[PBEsol+DMFT] ScWFe [Imma]: largest persistent d-electron local moment in the paramagnet = 0.459 Bohr magnetons, largest instantaneous d-shell moment m_inst = 1.842 Bohr magnetons, quasiparticle mass renormalization = 1.433
[PBEsol+DMFT] Ir2PtNi [Cmcm]: largest persistent d-electron local moment in the paramagnet = 0.160 Bohr magnetons, largest instantaneous d-shell moment m_inst = 1.069 Bohr magnetons, quasiparticle mass renormalization = 1.173
[DD-r2SCANH] CaAgTeF [P4/nmm], -0.5% [001] uniaxial strain: calculated electronic band gap = 2.6 eV
[r2SCAN+rVV10] Nb5CN4 [R-3m] (remark: doubtful): density of states within about 0.2 eV of the Fermi energy = 0.444 states/eV per atom
[HSEsol] ScCr2Ge2 [I4/mmm], biaxially strained by -0.5% in the (001) plane: density of states within about 0.2 eV of the Fermi energy = 0.255 states/eV per atom, highest spin magnetic moment among all atomic sites = 3.458 Bohr magnetons, E(ε) − E(0) = 0.476 meV/atom, avg. in-plane stress (+ = tension) = -0.932 GPa
[r2SCAN+D3(BJ)] BiS2 [C2/m], at 2 GPa: calculated electronic band gap = 1.3 eV [experimental value: BiS2 (monoclinic high-pressure phase, C2/m): band gap 1.1 eV (powder, UV-Vis-NIR spectroscopy)]
[vdW-DF-cx] TlCu7O4 [C2/m]: conduction-band effective mass = 0.21 m0
[HSE06+D3] WSSe [P3m1], P3m1-ordered, unlike-pair fraction 13%: calculated electronic band gap = 1.4 eV [experimental value: WSSe (R3m): optical gap 1.84 eV (film, 1 layer, photoluminescence band centre)]
[PBEsol] WCo5 [Cmmm] (remark: doubtful): highest spin magnetic moment among all atomic sites = 0.982 Bohr magnetons
[vdW-DF-cx] ordered GaTeCl0.5Br0.5 [Cm], cell parameters taken from Al2Te2ClBr: orientationally averaged effective hole mass (harmonic average) = 0.436 m0
[PBEsol] V2Mn3Au [P63/mmc], on the lattice of Nb2Mn3Au: bulk modulus B_0 = 155 GPa
[r²SCAN] Y3Sc2GaN6 [Pmm2]: ΔH_f = -1.7 eV per atom
[r2SCAN+rVV10] Na2LiCu3C6 [R32] (remark: doubtful: it includes the strain energy of another functional's geometry): ΔH_f = 0.3 eV per atom
[PET-OMat-S (machine-learned potential)] MnVO4 [Cmmm]: Hill shear modulus = 92.66 GPa, Young's modulus E in the Hill approximation = 241.3 GPa, Poisson's ratio ν_H in the Hill approximation = 0.302, isotropic aggregate V_P = 8.351 km s⁻¹, transverse wave speed c_T in a polycrystalline solid = 4.448 km s⁻¹, Debye temperature from elastic constants = 685.9 K
[PBEsol] Li2CdPbO4 [P2/m]: mean atomic volume = 12 Å³ per atom
[CHGNet 0.3.0 (machine-learned potential)] Pb2MnWO6 [C2/m]: mean atomic volume = 14 Å³ per atom